Calculated properties

Crystal	Symmetry	measured	Theory	Calculated electronic band gap [eV]
CsWB3O8	#1	-	r²SCAN	3.25
SrHfO3	#127	SrHfO3 (cubic perovskite, Pm-3m): band gap 6.1 eV	HSE	5.31
Cs2ZrCl6	Fm-3m	Cs2ZrCl6 (Fm-3m): optical gap 4.77 eV (nanostructure, UV-visible absorption onset)	an optimally tuned hybrid with spin-orbit coupling	6.88
HfO2	#62	HfO2 (phase not stated): band gap 5.93 eV	HSE	5.48
cubic CeO2	-	band gap 3.15 eV	HSE	3.56
rhombohedral CsPbF3	-	-	r²SCAN+rVV10	4.10
AlNbO4	#60	-	HSE	4.27
Tl3SbO4	#173	-	r²SCAN	2.60
Na2Ta2O5F2	#8	-	HSE	5.02
Cs2TeI2Cl4	#12	-	HSE	2.55
Li2CeF6	#162	-	r²SCAN+rVV10	3.17
BaThO3	#74	-	r²SCAN	4.25
Ge5Te4Br2	#8	-	HSE	0.81
CuNi2FeO4	Cmmm	-	r²SCAN+U	0.00
NaBi3O4I2	#8	-	HSE	2.72
AgLuS2	I41md	-	HSE	1.91